Calculations on triclinic ordered CdAlSi0.5Ge0.5N3 [No. 1] with HSE yield a calculated Eg of 3.08 eV.
With GGA-PBEsol, we obtain for MoTaO4 [P-421m] an E_f of -2.34 eV/atom.
With PET-MAD-S 1.6 (machine-learned potential), we obtain for CsKF2 [R-3m] a volume per atom of 22.7 A^3/atom.
With DFT-LDA, we obtain for tetragonal PbCdSn2Sb4 [No. 82] ((001) in-plane biaxial strain of +1.6%) a DOS within ~0.2 eV of EF of 0.437 states/eV per atom, an E_strained − E_unstrained of 1.463 meV per atom and an avg. in-plane stress (+ = tension) of 0.406 GPa.
With r2SCAN+rVV10, we obtain for trigonal NiPTe [No. 156] a volume per atom of 18.1 A^3/atom.
Calculations on orthorhombic Pt4AgTiCu4 [No. 47] with PET-OMat-S (machine-learned potential) yield a volume per atom of 14.3 A^3/atom.
With HSE, we obtain for monoclinic Na3Ag2AuF6 [No. 12] ((001) in-plane biaxial strain of -0.8%) a calculated minimum vertical band gap of 3.424 eV.
With r2SCAN+D3(BJ)-ATM, we obtain for monoclinic CsAgCdO2 [No. 12] an electron band mass of 0.32 m_0.
With rVV10, we obtain for trigonal Mo3ZrSe8 [No. 164] (same cell size and shape as Hf3ZrSe8) a DOS within ~0.4 eV of EF of 0.931 states/eV per atom, a near-EF spin polarization of 0.91 % and a highest spin moment of any atom of 0.101 μ_B.
With HSE, we obtain for orthorhombic ordered In0.25Ga0.5Al0.25As [No. 25] ((001) in-plane biaxial strain of -0.8%) a calculated Eg of 1.29 eV.
Calculations on tetragonal BaSrCuO2Se [No. 139] with r²SCAN yield a lattice constant a of 5.614 Å, a unit-cell parameter c of 14.48 Å, a calculated density of 5.813 g cm⁻³, a nearest-neighbor distance averaged over all atoms of 2.432 Å and a mean Cu–neighbor distance (4 nearest neighbors) of 1.985 Å.
Calculations on hexagonal BaAu2Cu3 [No. 191] with GGA-PBEsol yield a bulk resistivity at room temperature of 15.4 uOhm cm.
Calculations on orthorhombic SnHgSe2 [No. 59] with HSE (remark: doubtful: it includes the strain energy of another functional's geometry) yield an E_f of -0.22 eV/atom.
Calculations on rhombohedral BaZnO2 [No. 166] with GGA-PBEsol yield a volume per atom of 21.9 A^3/atom. Measurements on BaZnO2 (P3121) find a volume of 16.84 Å³/atom (diffraction).
Calculations on tetragonal BaPt2Zn4 [No. 139] with GGA-PBEsol yield a bulk resistivity at room temperature of 24.4 uOhm cm.
With HSE, we obtain for orthorhombic Li2CdGeSe2Te2 [No. 42] ((010) in-plane biaxial strain of +1%) a volume per atom of 28.1 A^3/atom.